Compound, Symmetry, Functional, Volume [Å³/atom], observed
AgF, P-6m2, DFT (r2SCAN), 14.2, AgF (Fm-3m): volume = 14.89 Å³/atom (diffraction)
K₃Sr₂PaO₆, C2/m, DFT (r2SCAN), 17.8, -
BaPd4Sn12, Im-3, DFT (r2SCAN), 25.3, -
Li₂VO₂F, C2/m, r2SCAN+U, 8.7, -
RbBe₂VF₈, R-3, r2SCAN+U, 13.6, -
KSc(SO₄)₂, C2/m, DFT (r2SCAN), 14.8, -
LaRh₂Al₉, P6/mmm, DFT (r2SCAN), 18.4, -
Co3Rh, Pmmn, DFT (r2SCAN), 11.6, -